With HSE06, we obtain for Y3PdIn5 (P-62m) (+1.5% uniaxial strain along [1-100]) a mean atomic volume of 24 Å^3/atom.
With r2SCAN+D3(BJ)-ATM, we obtain for Na2H11PO8 (Pmn21) (+1.5% uniaxial strain along [100]) a mean atomic volume of 9 Å^3/atom. Experimentally, unstrained Na2H11PO8 (Pmn21) has a volume of 9.40 Å³/atom (diffraction).
Calculations on orthorhombic WTaC2 (Imm2) with r2SCAN yield a mean atomic volume of 11 Å^3/atom.
Calculations on tetragonal SnInAgTe4 (I-4) with PBEsol yield a mean atomic volume of 33 Å^3/atom.
With rev-vdW-DF2, we obtain for rhombohedral Ti3Se5Te (R3) a mean atomic volume of 22 Å^3/atom.
Calculations on cubic cadmium polonide (CdPo) (F-43m) with PET-MAD-S 1.6 (machine-learned potential) yield a mean atomic volume of 38 Å^3/atom. In experiments on it, the volume is 37.01 Å³/atom (diffraction).
With PBEsol, we obtain for Nb2Mo2CN3 (P3m1) (at 4.5 GPa) a mean atomic volume of 10 Å^3/atom.
With r2SCAN, we obtain for rhombohedral Rh3Ni3Ti2 (R-3m) a mean atomic volume of 13 Å^3/atom.
With PBEsol, we obtain for monoclinic In5N2As2Sb (Cm) a mean atomic volume of 23 Å^3/atom.
Calculations on rhombohedral Pt6Ta7 (R-3m) with PBEsol yield a mean atomic volume of 16 Å^3/atom.
Calculations on orthorhombic CrYB4 (Cmmm) with r2SCAN yield a mean atomic volume of 10 Å^3/atom. As measured, CrYB4 (Pbam) has a volume of 9.87 Å³/atom (diffraction).
Calculations on monoclinic Sn2Cd2PSb3 (C2) ((001) plane strained biaxially by -2.4%) with MACE-MPA-0+D3(BJ) (machine-learned potential) yield a mean atomic volume of 31 Å^3/atom.